Computed values

crystal; symmetry; system; theory; remark; result; experimental value
monoclinic Ru2Al9; P2_1/c; at 6 gigapascals; r²SCAN; -; near-Fermi-level density of states (DOS, window half-width ≈ 0.4 eV) 0.351 states/eV per atom; -
Ba3MnP3; Cmce; -; GGA-PBE; -; maximum local spin moment 3.350 μ_B; -
orthorhombic YLuZr2O7; Imma; -; GGA-PBEsol; doubtful; hole effective mass (harmonic mean over directions) 1.201 mₑ; -
calcite-type MnCO3; -; (0001) in-plane biaxial strain of -3%; PBE+U; -; maximum local spin moment 4.671 μ_B; unstrained MnCO3 (calcite, R-3c): ordered moment = 5 μB (for Mn)
monoclinic Cr4TiVC4; C2/m; -; GGA-PBE; -; near-Fermi-level density of states (DOS, window half-width ≈ 0.2 eV) 0.905 states/eV per atom; -
orthorhombic PdNiBi2; Amm2; -; GGA-PBE; -; theoretical gap between occupied and unoccupied bands at the sampled k-points (may overestimate the band gap, reported as 0 below 0.1 eV) 0.00 eV; -
trigonal TaHfSi; P3_212; -; MS2; -; near-Fermi-level density of states (DOS, window half-width ≈ 0.2 eV) 0.645 states/eV per atom; -
orthorhombic TaNbAsP; Imm2; (010) biaxial strain, ε_∥ = +3%, ε_⊥ = 0; GGA-PBEsol; -; "Fermi-surface average of v_F 3.207 10⁵ m/s; elastic strain energy 35.38 meV atom⁻¹; mean biaxial stress (tension positive) 11.04 GPa"; -
Sn2CGe; R3m; +2.25% biaxial strain in the (0001) plane; revPBE; -; "near-Fermi-level density of states (DOS, window half-width ≈ 0.2 eV) 0.161 states/eV per atom; Fermi-surface average of v_F 4.120 10⁵ m/s"; -
TlGaSeTe; P-6m2; -2.25% uniaxial strain along [1-100]; GGA-PBE; -; theoretical bandgap energy 0.00 eV; -
orthorhombic PtSn4; Ccce; -; GGA-PBE; -; near-Fermi-level density of states (DOS, window half-width ≈ 0.2 eV) 0.336 states/eV per atom; -
B2 NiMn; -; -; r²SCAN; -; mean atomic volume 12.5 Å^3/atom; volume = 13.23 Å³/atom (diffraction)
CoAuIn2; Cmmm; +1% biaxial strain in the (100) plane; GGA-PBE; -; mean atomic volume 20.8 Å^3/atom; -
trigonal Ga5InN6; P3m1; (0001) in-plane biaxial strain of -0.5%; r²SCAN; -; electron band mass 0.16 mₑ; -
cubic ZnTi; Pm-3m; constrained to the ZnLi lattice; GGA-PBEsol; -; theoretical bandgap energy 0.00 eV; -
tetragonal ScTaO4; P-4m2; constrained to the YTaO4 lattice; GGA-PBE; doubtful; electron band mass 0.70 mₑ; -